Calculated properties

Rb2CaSnO4 in P2/m, #10 was studied in optB88-vdW, where its volume equals 16.2 Å³/atom.
Within DFT (r2SCAN), CuSn in P21/m is found to have a volume of 18.2 Å³/atom. Measurements on CuSn (P63/mmc) find a volume of 19.33 Å³/atom (diffraction).
Within r2SCAN+SOC, HgZnS2 in Pmn2_1, #31 is found to have a volume of 22.4 Å³/atom.
Within DFT (PBEsol), In3Al2Sb2As3 in R3m, #160 (+1% uniaxial strain parallel to [1-100]) is found to have a volume of 28.6 Å³/atom.
In2BP3 in I-4m2, #119 was studied in DFT (r2SCAN), where its volume equals 20.4 Å³/atom.
hcp Zn in P63/mmc (started as Cmcm) was studied in hybrid DFT (HSE06), where its volume equals 15.1 Å³/atom. Experiment gives it a volume of 15.21 Å³/atom (diffraction).
Ca3AgAl3Sn2 in P-62m, #189 was studied in PET-OMAD-S (machine-learned potential), where its volume equals 22.8 Å³/atom.
Within DFT (LDA), Ga2SSe2 in Imm2, #44 (+2% (001) biaxial strain) is found to have a volume of 23.1 Å³/atom.
IrAuSn4 in P4/mmm, #123 was studied in DFT (LDA), where its volume equals 22.7 Å³/atom.
Within DFT (r2SCAN), Sn3P4 in P-43m, #215 is found to have a volume of 25.2 Å³/atom.
Within DFT (PBEsol), KLiAg3NBr2 in R3m is found to have a volume of 21.1 Å³/atom.
Nb4CuGa in I422, #97 was studied in DFT (PBEsol), where its volume equals 16.2 Å³/atom.
Fe3Co4Ge in P4/mmm, #123 (at p = 2 GPa) was studied in r2SCAN+rVV10, where its volume equals 11.3 Å³/atom.
Within HSEsol, Sr2Pt2Si5Ge in Amm2, #38 is found to have a volume of 18.3 Å³/atom.
Within vdW-DF-C09, Hf2SnTe3H6 in Cm, #8 is found to have a volume of 14.7 Å³/atom.
NaICl2 in P6_3/mmc, #194 was studied in DFT (r2SCAN), where its volume equals 32.1 Å³/atom.
Within SG4, CdHg5Se3Te3 in P3m1, #156 is found to have a volume of 31.7 Å³/atom.
Within OFR2, NiAuBi2 in P-3m1, #164 is found to have a volume of 22.0 Å³/atom.
Cu2CdSiS2TeSe in P1, #1 was studied in MACE-MPA-0 (machine-learned potential), where its volume equals 22.7 Å³/atom.
Within DFT (PBEsol), wakefieldite (YVO4) is found to have a volume of 13.2 Å³/atom. Experiment gives it a volume of 13.28 Å³/atom (diffraction).
Within PET-OMat-S (machine-learned potential), Na3CuCl4 in I-42m is found to have a volume of 27.2 Å³/atom.
Within BEEF-vdW, Na2Ga2SSe3 in R3m is found to have a volume of 27.5 Å³/atom.
AlTe in R3m, #160 was studied in PBEsol+D3(BJ), where its volume equals 28.8 Å³/atom.
A15 Nb3Sn in Pm-3n (-2% uniaxial strain along [111]) was studied in MACE-MPA-0 (machine-learned potential), where its volume equals 18.9 Å³/atom. Experiment gives unstrained Nb3Sn (Pm-3n) a volume of 18.33 Å³/atom (diffraction).